r²SCAN+rVV10 gives tetragonal Cr5 Ge3 (I4/mcm, No. 140) an a-axis lattice constant of 9.686 Å and a lattice parameter c of 4.929 Å. Experimentally, it has a = 9.41, c = 4.78 Å (tetragonal).

DFT (LDA) gives orthorhombic Rh2 S3 (Pbcn, No. 60) an a-axis lattice constant of 8.363 Å, a b of 5.925 Å and a lattice parameter c of 6.055 Å. In experiments on Rh2 S3 (Pbcn), a = 8.462, b = 5.985, c = 6.138 Å (diffraction, on the paper's own axes).

RPBE predicts that C15 Laves phase CeIr2 has an a-axis lattice constant of 7.665 Å. As measured, it has a = 7.571 Å (C15 Cu2Mg type).

optB86b-vdW predicts that monoclinic C1 O3 Rb2 (P21/c, No. 14) has an a-axis lattice constant of 5.874 Å, a b of 10.137 Å, a lattice parameter c of 7.165 Å and a lattice parameter β of 99.28 deg.

revTPSS predicts that monoclinic Co1 P1 S3 (C2/m, No. 12) (remark: it relaxed far from the starting structure) has an a-axis lattice constant of 5.725 Å, a b of 9.921 Å, a lattice parameter c of 8.202 Å and a lattice parameter β of 104.84 deg. Measurements on it find a = 5.895, b = 10.19 Å (monoclinic layered, single crystal, 160 K, single-crystal neutron diffraction, on the paper's own axes).

HSEsol gives SrB4O7 (Pmn21) an a-axis lattice constant of 10.644 Å, a b of 4.392 Å and a lattice parameter c of 4.200 Å. As measured, SrB4O7 (Pmn21) has a = 10.706, b = 4.431, c = 4.237 Å (diffraction, on the paper's own axes).

PBE+D3 gives spinel ZnCo2O4 an a-axis lattice constant of 8.105 Å. In experiments on it, a = 8.047 Å (spinel).

revPBE gives triclinic Nb2 S11 Tl4 (P-1, No. 2) (remark: it relaxed far from the starting structure) an a-axis lattice constant of 8.859 Å, a b of 9.892 Å, a lattice parameter c of 13.838 Å, an interaxial angle alpha of 74.05 deg, a lattice parameter β of 87.89 deg and an interaxial angle gamma of 83.84 deg.

vdW-DF2 predicts that rhombohedral BiFeO3 has an a-axis lattice constant of 5.731 Å and a lattice parameter c of 14.386 Å. Experimentally, it has a = 5.56, c = 13.75 Å (rhombohedral perovskite, 298 K, X-ray diffraction).

DFT-r2SCAN gives argyrodite (Ag8GeS6) an a-axis lattice constant of 15.201 Å, a b of 7.482 Å and a lattice parameter c of 10.625 Å. Experimentally, Ag8GeS6 (Pna21) has a = 15.147, b = 7.469, c = 10.584 Å (powder X-ray diffraction, on the paper's own axes).

r²SCAN+D4 predicts that monoclinic Br3 Ga1 (P21/c, No. 14) has an a-axis lattice constant of 8.876 Å, a b of 5.620 Å, a lattice parameter c of 10.999 Å and a lattice parameter β of 107.81 deg.

DFT-PBEsol predicts that K2B4O7 (P-1) has an a-axis lattice constant of 6.489 Å, a b of 9.636 Å, a lattice parameter c of 10.405 Å, an interaxial angle alpha of 89.36 deg, a lattice parameter β of 77.40 deg and an interaxial angle gamma of 78.81 deg.

r²SCAN+D3 gives rock-salt LaP an a-axis lattice constant of 6.042 Å. Experiment gives it a = 6.02 Å (cubic).

revTPSS gives rock-salt TiC (Fm-3m, No. 225) an a-axis lattice constant of 4.318 Å. When it is measured, a = 4.329 Å (face-centred cubic).

DFT (LDA) gives cubic Laves phase NdIr2 an a-axis lattice constant of 7.547 Å. As measured, NdIr2 (Fd-3m) has a = 7.605 Å (C15 Cu2Mg type).

HSEsol gives hexagonal CrH (P63/mmc, No. 194) an a-axis lattice constant of 2.887 Å and a lattice parameter c of 4.662 Å. Measurements on it find a = 2.727 Å (hcp).

DFT-PBEsol gives zinc-blende AgI an a-axis lattice constant of 6.453 Å. Experimentally, it has a = 6.47 Å (cF8).

optB86b-vdW predicts that dhcp La (P63/mmc) has an a-axis lattice constant of 3.692 Å and a lattice parameter c of 11.812 Å. Experimentally, it has a = 3.77, c = 12.131 Å (hexagonal, ABAC stacking, 293 K).

DFT-HSE06 gives orthorhombic perovskite AgNbO3 (Pbcm, No. 57) an a-axis lattice constant of 5.582 Å, a b of 5.649 Å and a lattice parameter c of 15.560 Å. Experiment gives AgNbO3 (Pbcm) a = 5.547, b = 5.604, c = 15.642 Å (polycrystal, 295 K, on the paper's own axes).

DFT-PBEsol predicts that orthorhombic perovskite TbScO3 has an a-axis lattice constant of 5.700 Å, a b of 7.874 Å and a lattice parameter c of 5.407 Å. As measured, TbScO3 (Pnma) has a = 5.73, b = 7.916, c = 5.464 Å (orthorhombic perovskite, Pnma setting, powder X-ray diffraction, on the paper's own axes).

DFT-r2SCAN gives orthorhombic Ce1 Si1 (Pnma, No. 62) an a-axis lattice constant of 8.281 Å, a b of 3.962 Å and a lattice parameter c of 5.962 Å. Experiment gives it a = 8.301, b = 3.966, c = 5.965 Å (295 K, neutron powder diffraction, on the paper's own axes).

BEEF-vdW predicts that cubic I4 Si1 (Pa-3, No. 205) has an a-axis lattice constant of 12.741 Å. Experiment gives it a = 12.01 Å (cubic).

r²SCAN+D3 predicts that beta-YF3 has an a-axis lattice constant of 6.373 Å, a b of 6.846 Å and a lattice parameter c of 4.354 Å. In the lab, YF3 (Pnma) shows a = 6.354, b = 6.854, c = 4.395 Å (diffraction, on the paper's own axes).

vdW-DF3-opt2 gives perovskite KCuF3 (I4/mcm) an a-axis lattice constant of 5.801 Å and a lattice parameter c of 7.883 Å. As measured, it has a = 5.855, c = 7.85 Å (tetragonal distorted perovskite, 298 K, larger tetragonal cell, X-ray powder diffraction).

HSEsol gives tetragonal Br2 Zn1 (I41/acd, No. 142) an a-axis lattice constant of 11.985 Å and a lattice parameter c of 21.205 Å. When it is measured, a = 11.389, c = 21.773 Å (diffraction).

r²SCAN+D4 gives CeMoO4Cl (Pc) an a-axis lattice constant of 9.536 Å, a b of 5.806 Å, a lattice parameter c of 7.879 Å and a lattice parameter β of 90.04 deg.

r²SCAN+D3 predicts that orthorhombic Bi2 I4 O13 (P212121, No. 19) has an a-axis lattice constant of 5.688 Å, a b of 12.338 Å and a lattice parameter c of 16.847 Å. In experiments on it, a = 5.683, b = 12.394, c = 16.849 Å (163 K, diffraction, on the paper's own axes).

rev-vdW-DF2 predicts that Cd2SiO4 (Fddd) has an a-axis lattice constant of 6.043 Å, a b of 9.861 Å and a lattice parameter c of 11.912 Å. Measurements on it find a = 6.011 Å (single crystal, single-crystal X-ray diffraction, on the paper's own axes).

HSEsol gives monoclinic Au1 Cl4 Rb1 (C2/c, No. 15) an a-axis lattice constant of 12.367 Å, a b of 5.861 Å, a lattice parameter c of 9.918 Å and a lattice parameter β of 101.39 deg. Experimentally, it has b = 5.902 Å (crystal structure determination, on the paper's own axes).

BLYP predicts that triclinic Ag2 K1 S3 Sb1 (P-1, No. 2) has an a-axis lattice constant of 7.084 Å, a b of 9.901 Å, a lattice parameter c of 11.375 Å, an interaxial angle alpha of 91.95 deg, a lattice parameter β of 92.19 deg and an interaxial angle gamma of 89.68 deg.

DFT-HSE06 predicts that Sr2Bi2O5 (Pnma) has an a-axis lattice constant of 14.607 Å, a b of 6.158 Å and a lattice parameter c of 7.670 Å. Experiment gives it a = 14.293, b = 6.172, c = 7.651 Å (XRD, on the paper's own axes).

RPBE predicts that marcasite-type RuAs2 (Pnnm) has an a-axis lattice constant of 5.510 Å, a b of 6.274 Å and a lattice parameter c of 3.030 Å. In the lab, it shows a = 5.428, b = 6.183, c = 2.969 Å (diffraction, on the paper's own axes).